First-principles data

Crystal  Space group  Functional  Atomic volume [Å³ per atom]  observed
monoclinic Cs2CO3 (dicesium carbonate)  P21/c, No. 14  hybrid DFT (HSE06)  21.9  volume 21.21 Å³/atom (diffraction)
hexagonal pentatitanium trisilicide  -  HSEsol  14.8  volume 15.57 Å³/atom (diffraction)
ThCr2Si2-type LaPd2As2  -  rev-vdW-DF2  19.5  -
orthorhombic Li2SiO3 (dilithium metasilicate)  Cmc21, No. 36  DFT (LDA)  9.3  volume 9.83 Å³/atom (298 K, diffraction)
YB4  P4/mbm  PBE0  10.0  volume 10.16 Å³/atom (diffraction)
C14 ScOs2  -  DFT (PBE)  16.8  -
zinc-blende gallium mononitride  F-43m, No. 216  rVV10  12.0  GaN (P63mc): volume 11.52 Å³/atom (diffraction)
orthorhombic CsLiSO4 (lithium caesium sulphate)  Pnma, No. 62  DFT (LDA)  14.9  volume 16.25 Å³/atom (diffraction)
Rb2AgVS4  Fddd  r2SCAN+rVV10  27.4  volume 28.16 Å³/atom (diffraction)
monoclinic Ga4SnS7  Pc, No. 7  LAK  24.3  volume 22.91 Å³/atom (293 K, diffraction)
monoclinic MnB4 (manganese tetraboride)  P21/c, No. 14  PBE0  7.1  MnB4 (C2/m): volume 7.33 Å³/atom (diffraction)
spinel ZnCr2Se4  -  LAK  21.9  -